Calculated properties

A neutral P vacancy in Y2InP (R-3m) (28-atom cell) was studied in vdW-DF3-opt1, where its average DOS within approximately ±0.4 eV of the Fermi level equals 0.582 states/eV per atom. Within HSE03, Ti2Ru2NiAl (P3m1) is found to have an average DOS within approximately ±0.4 eV of the Fermi level of 0.674 states/eV per atom. A substitutional tin impurity at the thallium site in Hf2TlC (P63/mmc) (1 out of 8) was studied in r²SCAN+SOC, where its average DOS within approximately ±0.4 eV of the Fermi level equals 0.242 states/eV per atom. Within r²SCAN+SOC, Hg substituting for Ga (9-fold site) in LaPt6Ga4 (P-6m2) (1 in 12) is found to have an average DOS within approximately ±0.4 eV of the Fermi level of 0.395 states/eV per atom. Within r²SCAN+D3(BJ), ZnRu7Si8 (Cmmm) (pair arrangement: intermediate) is found to have an average DOS within approximately ±0.4 eV of the Fermi level of 0.219 states/eV per atom and a defect pairing energy (negative when pairing is favourable) of -0.133 eV. Within LDA, Mg4LaCu (P-62m) is found to have an average DOS within approximately ±0.4 eV of the Fermi level of 0.606 states/eV per atom. Within HSE12s+SOC, neutral barium on the aluminum site (5-fold site) in BaAuAl6 (P4/mmm) (32-atom supercell) is found to have an average DOS within approximately ±0.4 eV of the Fermi level of 0.282 states/eV per atom. Within r²SCAN+rVV10, HfZr2N3 (P-6m2) is found to have an average DOS within approximately ±0.4 eV of the Fermi level of 0.236 states/eV per atom. Within r²SCAN, monoclinic Sr2CoWO6 is found to have an average DOS within approximately ±0.4 eV of the Fermi level of 0.052 states/eV per atom, an electron spin polarization in an energy window around E_F of -99.61 % and a largest on-site spin moment of 2.657 μB. Experimentally, it has an ordered moment of 2.35 μB (powder, for Co, 4 K, neutron diffraction). Co2FeSi (Fm-3m) was studied in HSE06, where its average DOS within approximately ±0.4 eV of the Fermi level equals 0.114 states/eV per atom, its electron spin polarization in an energy window around E_F equals 99.86 % and its largest on-site spin moment equals 3.314 μB. As measured, it has an ordered moment of 2.6 μB (L2_1 full Heusler, for Fe, 300 K, XMCD at L2). ordered Zr0.5Ti0.5Te2 (P2/m) was studied in optPBE-vdW, where its average DOS within approximately ±0.4 eV of the Fermi level equals 0.468 states/eV per atom. A neutral tantalum self-interstitial in K3Ta2PbO9 (P-3m1) (30-atom supercell) was studied in TM, where its average DOS within approximately ±0.4 eV of the Fermi level equals 0.081 states/eV per atom.